{"compound": "VSe2", "system": "2D form, uniaxial strain εxx = -0.5%, x ∥ shortest lattice vector", "method": "optB88-vdW", "remark": "not the ground state; doubtful", "net moment [μB per atom]": 0.10}
{"compound": "rhombohedral Bi2FeAlO6", "space_group": "R-3", "system": "+2% (0001) biaxial strain, out-of-plane dimension fixed", "method": "r²SCAN", "net moment [μB per atom]": 0.50}
{"compound": "cubic MnCoS", "space_group": "F-43m", "method": "RPBE", "net moment [μB per atom]": 1.33}
{"compound": "BiFeO3", "space_group": "R3c", "system": "spins ferromagnetic", "method": "HSE06", "net moment [μB per atom]": 1.00, "measured": "BiFeO3 (perovskite): saturation moment per atom = 0.01 μB (in a saturating field, 5 K, weak ferromagnetism of canted antiferromagnet, epitaxial film, SQUID magnetometry)"}
{"compound": "Ti2MnFe", "space_group": "P4/mmm", "system": "+0.75% biaxial strain in the (001) plane", "method": "LDA", "net moment [μB per atom]": 0.13}
{"compound": "MnNbP2", "space_group": "P-3m1", "system": "at 4.5 GPa", "method": "AM05", "net moment [μB per atom]": 0.37}
{"compound": "hexagonal CaMnN2", "space_group": "P63/mmc", "system": "AFM stacking of FM (10-10) layers", "method": "rSCAN", "net moment [μB per atom]": 0.00}
{"compound": "tetragonal Ni3Cu", "space_group": "I4/mmm", "method": "PBE", "net moment [μB per atom]": 0.39}
{"compound": "cubic Gd3InN", "space_group": "Pm-3m", "method": "PBE", "net moment [μB per atom]": 4.28}
{"compound": "orthorhombic Fe3Co2Ni", "space_group": "Cmmm", "system": "cell parameters taken from Fe3Co2Pd", "method": "revPBE", "net moment [μB per atom]": 2.13}
{"compound": "cubic Pb2NiWO6", "space_group": "Fm-3m", "system": "under uniaxial strain of +2% in the [001] direction, other dimensions fixed", "method": "r²SCAN", "net moment [μB per atom]": 0.20}
{"compound": "tetragonal MnPbF6", "space_group": "P4/mmm", "method": "LDA+U", "net moment [μB per atom]": 0.49}
{"compound": "hexagonal CdCePd", "space_group": "P-62m", "method": "LDA (VWN)", "net moment [μB per atom]": 0.19}
{"compound": "antiperovskite Mn3GaC", "system": "AFM stacking of FM (111) layers", "method": "PBE", "net moment [μB per atom]": 0.00, "measured": "Mn3GaC (Pm-3m): saturation moment per atom = 0.6622 μB (powder, in a saturating field, 4.2 K, high-field magnetisation)"}
{"compound": "orthorhombic Sb2TiAlO6", "space_group": "Pmm2", "method": "rev-vdW-DF2", "net moment [μB per atom]": 0.07}
{"compound": "orthorhombic BaCrSTe", "space_group": "Pmm2", "method": "PBE", "net moment [μB per atom]": 1.00}
{"compound": "Sc5Cr2C7", "space_group": "Cmmm", "method": "PBE", "net moment [μB per atom]": 0.00}
{"compound": "monoclinic MoTi2Se6", "space_group": "C2/m", "system": "cell parameters taken from MoSn2Se6", "method": "LDA", "net moment [μB per atom]": 0.21}
{"compound": "tetragonal Sr2NiMoO6", "space_group": "I4/m", "system": "uniaxially strained by +3% along [100]", "method": "PBEsol", "net moment [μB per atom]": 0.20}
{"compound": "rhombohedral CoFe", "space_group": "R-3m", "system": "initially R-3m", "method": "PBEsol", "net moment [μB per atom]": 2.08, "measured": "CoFe (ordered CsCl type, Pm-3m): saturation moment per atom = 2.5 μB (298 K, atomically ordered, approximate value)"}
{"compound": "orthorhombic MnFe2Co4Ni5", "space_group": "Pmmm", "system": "under 8 GPa", "method": "PBE", "net moment [μB per atom]": 1.27}
{"compound": "monoclinic VSn3S8", "space_group": "P2/m", "system": "uniaxially strained by -1.6% along [010]", "method": "PBEsol", "net moment [μB per atom]": 0.06}
{"compound": "trigonal CaMn2Sb2", "space_group": "P-3m1", "system": "under 2 GPa", "method": "HSEsol", "net moment [μB per atom]": 0.00}
{"compound": "tetragonal La2MnSb4", "space_group": "P-4m2", "system": "under +5.4% shear between [100] and [001]", "method": "LDA", "net moment [μB per atom]": 0.00}
{"compound": "monoclinic FeCoSi2", "space_group": "P21", "method": "LDA", "net moment [μB per atom]": 0.23}
{"compound": "ReLi2Cl6", "space_group": "R-3", "method": "LDA", "remark": "not the ground state", "net moment [μB per atom]": 0.33}
{"compound": "ScV2Ru5B2", "space_group": "Cmmm", "method": "PBE", "net moment [μB per atom]": 0.00}
{"compound": "Hf2MoTiS8", "system": "2D form", "method": "PBE", "net moment [μB per atom]": 0.03}
{"compound": "perovskite RbMnF3", "system": "+2% (001) biaxial strain, out-of-plane dimension fixed", "method": "PBEsol", "net moment [μB per atom]": 0.00}
{"compound": "tetragonal EuCa", "space_group": "P4/mmm", "method": "PBEsol", "remark": "not the ground state", "net moment [μB per atom]": 3.77}
{"compound": "tetragonal LiMnAsO4", "space_group": "I-4", "system": "under uniaxial strain of +1.6% in the [001] direction, other dimensions fixed", "method": "PBE", "net moment [μB per atom]": 0.71}
{"compound": "tetragonal RbNaNiF4", "space_group": "I4mm", "method": "PBEsol", "net moment [μB per atom]": 0.29}